Formula & Space group & measured & Method & Remark & Bulk modulus [GPa] \\
\hline
PtCu$_5$ & P2/m & - & EAM (force field) & - & 140 \\
Lu$_2$Si$_3$N$_4$O$_3$ & P-42$_1$m & - & r2SCAN meta-GGA & - & 174 \\
InB$_3$N$_4$ & P-43m & - & RPBE+D3 & - & 262 \\
Al & Fm-3m & bulk modulus = 75 GPa (293 K) & r2SCAN meta-GGA & - & 93 \\
CrV4TaO12 & Cmmm & - & PET-OMat-S (machine-learned potential) & - & 217 \\
Mg$_2$CdZnO$_4$ & P3m1 & - & MACE-MPA-0 (machine-learned potential) & - & 104 \\
TiVC2 & Imma & - & GFN1-xTB (tight binding) & - & 247 \\
zinc-blende indium nitride & - & InN (wurtzite, P63mc): bulk modulus = 139 GPa (X-ray) & MACE-MPA-0 (machine-learned potential) & - & 112 \\
rock-salt GaN & Fm-3m & bulk modulus = 208 GPa (NaCl type, high-pressure phase, equation-of-state fit, high-pressure X-ray diffraction) & PET-OMAD-S (machine-learned potential) & - & 247 \\
ordered Si$_{0.5}$Ge$_{0.5}$ & P6$_3$/mmc & - & GFN1-xTB (tight binding) & - & 104 \\
hexagonal gallium telluride & - & GaTe (C2/m): bulk modulus = 30 GPa (lattice constants under pressure) & rev-vdW-DF2 & - & 24 \\
WSn$_2$ & P6$_2$22 & - & DFT (PBEsol) & - & 147 \\
ordered Sc$_{0.75}$Al$_{0.25}$N & I4/mmm & - & PET-MAD-S 1.6 (machine-learned potential) & - & 210 \\
PtCd$_2$ & Fm-3m & - & DFT (PBE) & - & 81 \\
AlGa$_2$PAs$_2$ & Imm2 & - & r2SCAN meta-GGA & - & 79 \\
Li$_7$Ge$_2$ & Cmmm & - & DFT (PBE) & - & 31 \\
Pt$_3$Cd$_4$ & C2/m & - & PET-OMat-S (machine-learned potential) & - & 77 \\
MgAg$_6$Cl$_8$ & Fm-3m & - & DFT (PBEsol) & - & 47 \\
pyrite-type platinum diphosphide & - & - & DFT (PBE) & - & 176 \\
Ta$_3$GeSi$_5$ & Cm & - & PET-OMat-S (machine-learned potential) & - & 168 \\
LuIn$_3$ & Pm-3m & - & DFT (PBE) & - & 55 \\
Sc4C3 & R-3m & Sc4C3 (I-43d): bulk modulus = 157 GPa & PET-OMat-S (machine-learned potential) & - & 118 \\
Co$_2$Al$_3$ & R-3m & - & EAM (force field) & doubtful: it relaxed to a cell whose proportions differ from the given one's by over 8% & 92 \\
InGa3Te4 & P3m1 & - & PET-OMat-S+D3(BJ) (machine-learned potential) & - & 28 \\
Ti$_2$CoPtSi$_2$ & P2$_1$/m & - & SevenNet-0 (machine-learned potential) & - & 180 \\
PdNiGe$_2$ & P2$_1$/m & - & PET-OMat-S (machine-learned potential) & - & 124 \\
Ga$_2$InN$_3$ & P-3m1 & - & DFT (PBEsol) & - & 209 \\
CsTlI2 & P-3m1, no. 164 & - & PET-MAD-S 1.6 (machine-learned potential) & - & 12 \\
Cu2InAlO4 & P-3m1 & - & SevenNet-l3i5+D3(BJ) (machine-learned potential) & - & 151 \\
wurtzite BeSe & P63mc & BeSe (zinc blende (B3), F-43m): bulk modulus = 92.2 GPa (powder, 300 K) & r2SCAN meta-GGA & - & 80 \\
RuFe$_5$Pt$_2$ & Cmmm & - & MACE-MPA-0 (machine-learned potential) & - & 188 \\
WFe$_2$Al & I4/mmm & - & DFT (PBE) & - & 219 \\